Computed values

* Rb2TeSe4 (C2/m): r²SCAN+rVV10 (remark: without LO-TO splitting) highest zone-center phonon 256 cm⁻¹
* SrTiO3 (P63/mmc): r²SCAN (remark: has imaginary modes; without LO-TO splitting) highest zone-center phonon 869 cm⁻¹; vs measured: SrTiO3 (cubic perovskite, Pm-3m): highest zone-centre phonon 546.1 cm⁻¹ (single crystal, 300 K, FTIR reflectivity)
* MgV2O4 (Cm): r²SCAN+U (remark: without LO-TO splitting) highest zone-center phonon 684 cm⁻¹
* Hg2CdTeSe2 (Cmc21): r²SCAN+rVV10 (remark: without LO-TO splitting) highest zone-center phonon 187 cm⁻¹
* YRh2Ge2 (I4/mmm): r²SCAN (remark: without LO-TO splitting) highest zone-center phonon 273 cm⁻¹
* BiN2F3 (P21/m): r²SCAN+rVV10 (remark: without LO-TO splitting) highest zone-center phonon 2406 cm⁻¹
* Mn2GeTe2F2 (P-4m2): r²SCAN (remark: has imaginary modes; without LO-TO splitting) highest zone-center phonon 290 cm⁻¹
* BaB2O4 (R-3c): r²SCAN (remark: without LO-TO splitting) highest zone-center phonon 1531 cm⁻¹